Computed values

Crystal; Symmetry; Case; Method; Average volume per atom [Å3/atom]; experimental value
hafnium titanium oxide HfTi3O8; Cmmm, #65; (100) plane strained biaxially by -3%; PBEsol; 10.4; -
Pb5SnC4Ge2; P3m1, #156; -; LDA; 20.2; -
3C-SiC; F-43m, #216; -; PBEsol; 10.3; volume 10.35 Å³/atom (diffraction)
SnSi11; Cm; -; GFN1-xTB (tight binding); 24.7; -
Pb2HgSe3; P-3m1; at 3 GPa; MACE-MPA-0 (machine-learned potential); 26.5; -
C15 NaPt2; Fd-3m; -; r2SCAN; 17.6; volume 17.45 Å³/atom (diffraction)
LiBO2; P21/c; -1% biaxial strain in the (001) plane; PET-MAD-S 1.6 (machine-learned potential); 9.2; unstrained LiBO2 (P21/c): volume 9.26 Å³/atom (diffraction)
cadmium mercury telluride Cd3HgTe4; P-43m, #215; at 2 GPa; Stillinger-Weber (force field); 32.4; -